- Y$_{2}$Sc$_{3}$GaN$_{6}$ (Cm, #8): MACE-MPA-0+D3(BJ) (machine-learned potential) Hill shear modulus 107.2 GPa, Young's modulus E in the Hill approximation 265.3 GPa, ν$_{H}$ 0.237, polycrystalline longitudinal elastic wave velocity v$_{l}$ 7.646 km/s, transverse acoustic velocity v$_{T}$ in polycrystalline form 4.488 km/s, elastic-constant Debye temperature T$_{D}$ 644.8 K
- HfTaSi (Pnma, #62): SevenNet-l3i5 (machine-learned potential) Hill shear modulus 58.91 GPa, Young's modulus E in the Hill approximation 156.3 GPa, ν$_{H}$ 0.327, polycrystalline longitudinal elastic wave velocity v$_{l}$ 4.352 km/s, transverse acoustic velocity v$_{T}$ in polycrystalline form 2.206 km/s, elastic-constant Debye temperature T$_{D}$ 282.4 K
- Sc$_{2}$BN$_{3}$ (I4/mmm, #139): PET-MAD-S 1.6 (machine-learned potential) Hill shear modulus 87.12 GPa, Young's modulus E in the Hill approximation 212.0 GPa, elastic tensor component C$_{11}$ 224.5 GPa, elastic tensor component C$_{12}$ 18.53 GPa, elastic tensor component C$_{13}$ 71.25 GPa, elastic tensor component C$_{33}$ 436.8 GPa
- Sn$_{2}$Zn$_{3}$O$_{5}$ (Imm2, #44): SevenNet-l3i5 (machine-learned potential) Hill shear modulus 9.11 GPa, Young's modulus E in the Hill approximation 26.23 GPa, ν$_{H}$ 0.440, polycrystalline longitudinal elastic wave velocity v$_{l}$ 3.863 km/s, transverse acoustic velocity v$_{T}$ in polycrystalline form 1.267 km/s, elastic-constant Debye temperature T$_{D}$ 174.0 K
- ordered MgS$_{0.5}$Se$_{0.5}$ (R3m, #160): DFT-LDA Hill shear modulus 17.08 GPa, Young's modulus E in the Hill approximation 46.52 GPa, elastic tensor component C$_{11}$ 85.22 GPa, elastic tensor component C$_{12}$ 44.24 GPa, elastic tensor component C$_{13}$ 38.58 GPa
- face-centered cubic Ag: PET-OMAD-S (machine-learned potential) Hill shear modulus 40.62 GPa, Young's modulus E in the Hill approximation 108.8 GPa, elastic tensor component C$_{11}$ 148.2 GPa, elastic tensor component C$_{12}$ 94.59 GPa, elastic tensor component C$_{44}$ 53.70 GPa; vs experimental value: shear modulus 30.3 GPa (fcc), Young's modulus 83 GPa (fcc), C11 124 GPa (single crystal, 300 K), C12 93.4 GPa (A1, single crystal, 298 K, adiabatic), C44 46.1 GPa (A1, single crystal, 298 K, adiabatic)
- ordered ZrS$_{1.75}$Se$_{0.25}$ (R3m, #160): SevenNet-l3i5 (machine-learned potential) Hill shear modulus 21.57 GPa, Young's modulus E in the Hill approximation 54.54 GPa, elastic tensor component C$_{11}$ 67.73 GPa, elastic tensor component C$_{12}$ 23.19 GPa, elastic tensor component C$_{13}$ 21.96 GPa, elastic tensor component C$_{33}$ 77.46 GPa
- Y$_{2}$InN$_{3}$ (P$\bar{3}$m1, #164), same cell size and shape as Sc$_{2}$InN$_{3}$: r²SCAN Hill shear modulus 159.4 GPa, Young's modulus E in the Hill approximation 413.0 GPa, elastic tensor component C$_{11}$ 558.6 GPa, elastic tensor component C$_{12}$ 225.8 GPa, elastic tensor component C$_{13}$ 241.2 GPa
- zinc-blende GaSb (F$\bar{4}$3m, #216): GGA-PBEsol Hill shear modulus 30.90 GPa, Young's modulus E in the Hill approximation 77.34 GPa, elastic tensor component C$_{11}$ 81.16 GPa, elastic tensor component C$_{12}$ 37.21 GPa, elastic tensor component C$_{44}$ 38.84 GPa, ν$_{H}$ 0.251; vs experimental value: shear modulus 34.2 GPa (isotropic average of measured elastic constants), Young's modulus 76 GPa (cubic, 298 K), C11 88.39 GPa (single crystal, 298 K), C12 40.3 GPa (at 298 K, from ultrasonic wave velocities), C44 43.2 GPa (300 K), Poisson's ratio 0.31 (zincblende)
- Ga$_{4}$TeSe$_{2}$S (P3m1, #156): PBE+D3(BJ) Hill shear modulus 19.00 GPa, Young's modulus E in the Hill approximation 47.17 GPa, elastic tensor component C$_{11}$ 88.68 GPa, elastic tensor component C$_{12}$ 23.24 GPa, elastic tensor component C$_{13}$ 11.40 GPa
- AuAgSn$_{2}$ (Pmma, #51): PET-OMat-S (machine-learned potential) Hill shear modulus 12.20 GPa, Young's modulus E in the Hill approximation 34.48 GPa
- PTaO$_{4}$ (Cmmm, #65): MACE-MPA-0+D3(BJ) (machine-learned potential) Hill shear modulus 85.04 GPa, Young's modulus E in the Hill approximation 218.2 GPa, ν$_{H}$ 0.283, polycrystalline longitudinal elastic wave velocity v$_{l}$ 6.061 km/s, transverse acoustic velocity v$_{T}$ in polycrystalline form 3.334 km/s, elastic-constant Debye temperature T$_{D}$ 513.9 K
- Mn$_{3}$PtNi$_{2}$Sb$_{3}$ (P3m1, #156): SevenNet-0 (machine-learned potential) Hill shear modulus 22.19 GPa, Young's modulus E in the Hill approximation 62.13 GPa, elastic tensor component C$_{11}$ 133.8 GPa, elastic tensor component C$_{12}$ 90.05 GPa, elastic tensor component C$_{13}$ 87.47 GPa, elastic tensor component C$_{33}$ 135.4 GPa
- MgO (P4$_{2}$/mnm, #136): SevenNet-0 (machine-learned potential) Hill shear modulus 36.02 GPa, Young's modulus E in the Hill approximation 96.70 GPa, energy relative to wurtzite 22.29 meV atom⁻¹, ν$_{H}$ 0.342; vs experimental value: MgO (Fm-3m): Young's modulus 303.4 GPa (ceramic); MgO (rock salt, Fm-3m): shear modulus 130 GPa (293 K), Poisson's ratio 0.182 (298 K, Hill average from single-crystal constants, ultrasonic pulse)
- CuCrHfSe4 (P2/m): PET-OMat-S (machine-learned potential) Hill shear modulus 21.17 GPa, Young's modulus E in the Hill approximation 56.13 GPa, ν$_{H}$ 0.326, polycrystalline longitudinal elastic wave velocity v$_{l}$ 3.436 km/s, transverse acoustic velocity v$_{T}$ in polycrystalline form 1.746 km/s, elastic-constant Debye temperature T$_{D}$ 211.7 K
- Ni4Ti3Al (Im-3m): EAM (force field) Hill shear modulus 33.06 GPa, Young's modulus E in the Hill approximation 90.68 GPa, elastic tensor component C$_{11}$ 125.9 GPa, elastic tensor component C$_{12}$ 113.3 GPa, elastic tensor component C$_{44}$ 82.46 GPa, ν$_{H}$ 0.371
- wurtzite InSb: GGA-PBEsol (remark: doubtful) Hill shear modulus 18.43 GPa, Young's modulus E in the Hill approximation 48.35 GPa, elastic tensor component C$_{11}$ 68.23 GPa, elastic tensor component C$_{12}$ 36.08 GPa, elastic tensor component C$_{13}$ 22.79 GPa, elastic tensor component C$_{33}$ 86.05 GPa; vs experimental value: InSb (F-43m): shear modulus 23 GPa (isotropic average); InSb (zincblende, F-43m): Young's modulus 61.9 GPa (isotropic polycrystal average)
- NbAsO5 (Cc): SevenNet-l3i5 (machine-learned potential) Hill shear modulus 45.58 GPa, Young's modulus E in the Hill approximation 102.5 GPa, ν$_{H}$ 0.124, polycrystalline longitudinal elastic wave velocity v$_{l}$ 4.777 km/s, transverse acoustic velocity v$_{T}$ in polycrystalline form 3.129 km/s, elastic-constant Debye temperature T$_{D}$ 438.3 K
- double perovskite Ba$_{2}$CaMoO$_{6}$: GGA-PBE Hill shear modulus 60.17 GPa, Young's modulus E in the Hill approximation 152.9 GPa, elastic tensor component C$_{11}$ 213.9 GPa, elastic tensor component C$_{12}$ 59.60 GPa, elastic tensor component C$_{44}$ 50.91 GPa
- NiRu$_{2}$Co (P$\bar{6}$m2, #187): MACE-MPA-0 (machine-learned potential) Hill shear modulus 124.0 GPa, Young's modulus E in the Hill approximation 319.5 GPa, elastic tensor component C$_{11}$ 427.8 GPa, elastic tensor component C$_{12}$ 186.1 GPa, elastic tensor component C$_{13}$ 145.9 GPa, elastic tensor component C$_{33}$ 448.0 GPa
- NiPd (P$\bar{6}$m2, #187): MACE-MPA-0 (machine-learned potential) Hill shear modulus 65.06 GPa, Young's modulus E in the Hill approximation 172.9 GPa, elastic tensor component C$_{11}$ 259.6 GPa, elastic tensor component C$_{12}$ 137.5 GPa, elastic tensor component C$_{13}$ 105.2 GPa, elastic tensor component C$_{33}$ 301.9 GPa
- Mg$_{2}$PCl (P$\bar{6}$m2, #187): PBE+D4 Hill shear modulus 18.36 GPa, Young's modulus E in the Hill approximation 48.81 GPa
- Mn (Im$\bar{3}$m, #229): MEAM (force field) Hill shear modulus 39.73 GPa, Young's modulus E in the Hill approximation 108.7 GPa, elastic tensor component C$_{11}$ 153.6 GPa, elastic tensor component C$_{12}$ 128.0 GPa, elastic tensor component C$_{44}$ 80.76 GPa; vs experimental value: Mn (I-43m): Young's modulus 200 GPa (293 K); Mn (α, I-43m): shear modulus 79.5 GPa
- ZrW$_{2}$TaSi$_{8}$ (C222, #21): PET-OMat-S (machine-learned potential) Hill shear modulus 117.8 GPa, Young's modulus E in the Hill approximation 289.5 GPa, ν$_{H}$ 0.229, polycrystalline longitudinal elastic wave velocity v$_{l}$ 6.393 km/s, transverse acoustic velocity v$_{T}$ in polycrystalline form 3.788 km/s, elastic-constant Debye temperature T$_{D}$ 511.3 K